{"formula": "KLaTc2O6", "sg": "Cmmm", "xc": "r2SCAN meta-GGA", "crystallographic density Dx [g/cm^3]": 6.28, "energy above the convex hull of competing phases [meV/atom]": -67, "atomisation energy per atom [eV per atom]": 5.76}
{"formula": "MnPtBe", "sg": "P4/nmm", "xc": "r2SCAN meta-GGA", "E_f [eV per atom]": -0.5}
{"formula": "BaSrMn2As4", "sg": "Pmn21", "xc": "r2SCAN meta-GGA", "cell volume per atom [Å³ per atom]": 25}
{"formula": "KNbS2", "sg": "P63/mmc", "xc": "HSE06+D3", "theoretical energy band gap [eV]": 1.4}
{"formula": "BaMgThO4", "sg": "Cmc21", "xc": "r2SCAN meta-GGA", "crystallographic density Dx [g/cm^3]": 6.62, "atomisation energy per atom [eV per atom]": 6.23}
{"formula": "Sr2BN2Cl", "sg": "Pnma", "xc": "r²SCAN+rVV10", "magnetization M [μ_B/atom]": 0.0}
{"formula": "CuFeSe2 (copper iron diselenide)", "sg": "Pna21", "xc": "r²SCAN+rVV10", "magnetization M [μ_B/atom]": 0.0}
{"formula": "LiNi3H4", "sg": "Pm-3n", "xc": "r2SCAN meta-GGA", "magnetization M [μ_B/atom]": 0.0}
{"formula": "Mn3IrSi", "sg": "P213", "xc": "DFT (PBE)", "crystallographic density Dx [g/cm^3]": 9.70, "energy above the convex hull of competing phases [meV/atom]": 73, "atomisation energy per atom [eV per atom]": 5.00, "density of states at the Fermi level [per eV per atom]": 0.81}
{"formula": "orthorhombic antimony(III) sulfide", "xc": "HSEsol", "theoretical energy band gap [eV]": 1.8, "observed": "band gap = 1.62 eV"}
{"formula": "CsTaS3", "sg": "Pna21", "xc": "r2SCAN meta-GGA", "magnetization M [μ_B/atom]": 0.0}
{"formula": "GeO2 (germanium oxide)", "sg": "I-4", "xc": "DFT (PBE)", "cell volume per atom [Å³ per atom]": 24, "observed": "GeO2 (P42/mnm): volume = 9.21 Å³/atom (diffraction)"}
{"formula": "2H-barium nickel trioxide", "sg": "P63/mmc", "xc": "PBE+U", "E_f [eV per atom]": -1.7}
{"formula": "RbKBi2O4", "sg": "C2", "xc": "DD-RSH-CAM with spin-orbit coupling", "theoretical energy band gap [eV]": 4.0}
{"formula": "Mn4FeIr", "sg": "P4/mmm", "xc": "r2SCAN meta-GGA", "crystallographic density Dx [g/cm^3]": 9.61, "energy above the convex hull of competing phases [meV/atom]": 77, "atomisation energy per atom [eV per atom]": 4.28, "density of states at the Fermi level [per eV per atom]": 0.44}
{"formula": "NaVTeO6", "sg": "Ima2", "xc": "r2SCAN meta-GGA", "theoretical minimum direct band gap [eV]": 2.30}
{"formula": "LiCaBO3 (lithium calcium borate)", "sg": "P-1", "xc": "HSE06 hybrid DFT", "theoretical minimum direct band gap [eV]": 6.59}
{"formula": "WMn2B2", "sg": "I4/m", "xc": "r2SCAN meta-GGA", "crystallographic density Dx [g/cm^3]": 10.50, "atomisation energy per atom [eV per atom]": 5.71, "density of states at the Fermi level [per eV per atom]": 0.456}
{"formula": "NbSeS", "sg": "P-6m2", "xc": "optB86b-vdW", "E_f [eV per atom]": -1.0}
{"formula": "BaIn2Po4", "sg": "Cccm", "xc": "r2SCAN meta-GGA", "cell volume per atom [Å³ per atom]": 41}
{"formula": "LaBi2I5", "sg": "P21/m", "xc": "HSE06 hybrid DFT", "theoretical energy band gap [eV]": 1.7}
{"formula": "L21 Ni2FeAl", "xc": "r2SCAN meta-GGA", "E_f [eV per atom]": -0.3}
{"formula": "NaNiFeF7", "sg": "Imma", "xc": "r²SCAN+U", "largest local moment [μ_B]": 3.63, "μ0M [T]": 0.51, "magnitude of the spin polarisation P at the Fermi energy [%]": 100, "energy of the lowest non-ferromagnetic order relative to the ferromagnetic state [meV per magnetic atom]": 10}
{"formula": "NiMn2F6", "sg": "R3", "xc": "r²SCAN+U", "crystallographic density Dx [g/cm^3]": 3.93, "energy above the convex hull of competing phases [meV/atom]": 78}